With r²SCAN, we obtain for monoclinic CaBiO₃ (#14) an elastic stiffness C11 of 195 GPa, an elastic stiffness C12 of 98.0 GPa, an elastic stiffness C13 of 73.6 GPa, an elastic stiffness C22 of 237 GPa, an elastic stiffness C23 of 77.2 GPa and an elastic stiffness C33 of 194 GPa. With r²SCAN, we obtain for orthorhombic Y₄GaSnN (#63) an absorptive part of the interband relative permittivity at 3 eV of 8.5 and an absorptive part of the interband relative permittivity at 5 eV of 7.5. With r2SCAN+rVV10, we obtain for monoclinic AuBrF₂ (#12) an E_f of -0.86 eV atom⁻¹. With r²SCAN, we obtain for CaAgTaS4 (Cmcm) a r2SCAN E_g w/o SOC of 2.10 eV. With r²SCAN, we obtain for SmCoGa4 (Cmcm) an E_f of -0.49 eV atom⁻¹. With r²SCAN, we obtain for tetragonal Nb₅B₂P (#140) a 4d orbital population per Nb atom (occupied states) of 4.2, an occupied Nb 4d band center relative to the Fermi level of -2.68 eV, a 2p orbital population per B atom (occupied states) of 2.5, an occupied B 2p band center relative to the Fermi level of -3.48 eV, a 3p orbital population per P atom (occupied states) of 3.5 and an occupied P 3p band center relative to the Fermi level of -4.97 eV. With r2SCAN+rVV10, we obtain for monoclinic Bi₂Se₃ (#12) a calculated SOC-corrected minimum direct gap of 0.40 eV. In the lab, Bi2Se3 (tetradymite type, R-3m) shows a band gap of 0.28 eV. Calculations on orthorhombic Cu₂V₂O₇ (#43) with r²SCAN yield a rigidity modulus of 30.3 GPa, an E-modulus of 81.0 GPa, a negative ratio of transverse to axial strain of 0.33, a volumetric mass density of 4.03 g/cc, a modulus of hydrostatic compression of 67.3 GPa and a universal anisotropy of 2.8. Measurements on it find a density of 3.969 g/cm³ (α, single crystal, measured density). Measurements on Cu2V2O7 (C2/c) find a bulk modulus of 53.9 GPa (single crystal, single-crystal X-ray diffraction in helium).